First-principles data

Q: What does HSE give for triclinic La2AgAuO4 in #2 (+2% [010] uniaxial strain)?
A: The unit cell dimension a is 3.833 Å, the lattice parameter b is 4.528 Å, the c-axis length is 8.519 Å, the crystallographic density D_x is 7.274 g cm⁻³, the nearest-neighbor distance averaged over all atoms is 2.238 Å and the minimum first-shell distance around O is 2.021 Å.

Task: estimate the HSE result for hexagonal NaSrSb in #194 (-0.5% [1-100] uniaxial strain).
Answer: unit cell dimension a 5.637 Å, c-axis length 6.908 Å, crystallographic density D_x 4.041 g cm⁻³, nearest-neighbor distance averaged over all atoms 3.324 Å, minimum first-shell distance around Sb 3.258 Å and longest Sb–X distance (X = first-shell neighbor) 3.706 Å

Task: estimate the r²SCAN result for PbGe4O9 in C2.
Answer: unit cell dimension a 7.359 Å, lattice parameter b 11.50 Å, c-axis length 4.650 Å, crystallographic density D_x 5.971 g cm⁻³, nearest-neighbor distance averaged over all atoms 1.807 Å and lattice parameter β (conventional cell) 114.9 °
In the lab, PbGe4O9 (C2) shows a = 7.328, b = 11.447 Å (diffraction structure determination, on the paper's own axes). In the lab, PbGe4O9 (otjisumeite) shows a density of 5.77 g/cm³ (single crystal, calculated from X-ray cell).

Task: estimate the r²SCAN result for cubic Lu3ScSb4 in #221 (+1.5% [111] uniaxial strain).
Answer: unit cell dimension a 6.039 Å, crystallographic density D_x 7.969 g cm⁻³, nearest-neighbor distance averaged over all atoms 3.020 Å, minimum first-shell distance around Sc 3.020 Å, longest Sc–X distance (X = first-shell neighbor) 3.020 Å and average transverse strain -0.568 %

Task: estimate the r²SCAN result for Y5LiIn4 in P4/mmm (at 4 GPa).
Answer: unit cell dimension a 3.550 Å, c-axis length 19.53 Å, crystallographic density D_x 6.146 g cm⁻³, nearest-neighbor distance averaged over all atoms 3.164 Å, minimum first-shell distance around In 3.155 Å and longest In–X distance (X = first-shell neighbor) 4.027 Å

Task: estimate the r²SCAN result for monoclinic Ag2P2O7 in #12.
Answer: unit cell dimension a 7.190 Å, lattice parameter b 8.956 Å, c-axis length 4.539 Å, crystallographic density D_x 4.663 g cm⁻³, nearest-neighbor distance averaged over all atoms 1.636 Å and lattice parameter β (conventional cell) 108.3 °

Task: estimate the r²SCAN result for La4Ir3Ga in Pmm2 (at 3 GPa).
Answer: unit cell dimension a 4.018 Å, lattice parameter b 4.402 Å, c-axis length 10.89 Å, crystallographic density D_x 10.36 g cm⁻³, nearest-neighbor distance averaged over all atoms 2.817 Å and mean distance between the gallium site and the 2 closest atoms 2.589 Å

Q: What does GGA-PBEsol give for MgMnRu2 in R-3m (+1.5% biaxial strain in the (0001) plane)?
A: The unit cell dimension a is 4.293 Å, the c-axis length is 10.23 Å, the crystallographic density D_x is 8.584 g cm⁻³, the nearest-neighbor distance averaged over all atoms is 2.549 Å, the minimum first-shell distance around Mg is 2.574 Å and the longest Mg–X distance (X = first-shell neighbor) is 2.616 Å.

Task: estimate the r²SCAN result for tetragonal diplatinum silicide in #139 (+1% [110] uniaxial strain).
Answer: unit cell dimension a 3.962 Å, c-axis length 5.932 Å, crystallographic density D_x 14.92 g cm⁻³, nearest-neighbor distance averaged over all atoms 2.474 Å, minimum first-shell distance around Si 2.474 Å and longest Si–X distance (X = first-shell neighbor) 2.474 Å
As measured, unstrained Pt2Si (I4/mmm) has a = 3.933, c = 5.91 Å and a density of 16.268 g/cm³ (X-ray).

Task: estimate the GGA-PBEsol result for tetragonal Ag2CdGeS4 in #121.
Answer: unit cell dimension a 5.578 Å, c-axis length 11.48 Å, crystallographic density D_x 4.919 g cm⁻³ and nearest-neighbor distance averaged over all atoms 2.348 Å
Measurements on Ag2CdGeS4 (orthorhombic) find a density of 4.8334 g/cm³ (calculated from X-ray cell).

Q: What does HSE06+D3 give for dehydroxylated pyrophyllite (Al2Si4O11) in #2?
A: The unit cell dimension a is 5.188 Å, the lattice parameter b is 5.190 Å, the c-axis length is 9.564 Å, the crystallographic density D_x is 2.559 g cm⁻³ and the nearest-neighbor distance averaged over all atoms is 1.626 Å.
Experiment gives Al2Si4O11 (P-1) a = 5.191 Å (powder X-ray diffraction, on the paper's own axes).

Q: What does r²SCAN+D3(BJ) give for ZrW2MoSe3S5 in Pm (+0.5% uniaxial strain along [100])?
A: The unit cell dimension a is 5.782 Å, the lattice parameter b is 3.290 Å, the c-axis length is 12.61 Å, the crystallographic density D_x is 6.594 g cm⁻³, the nearest-neighbor distance averaged over all atoms is 2.457 Å and the minimum first-shell distance around Zr is 2.482 Å.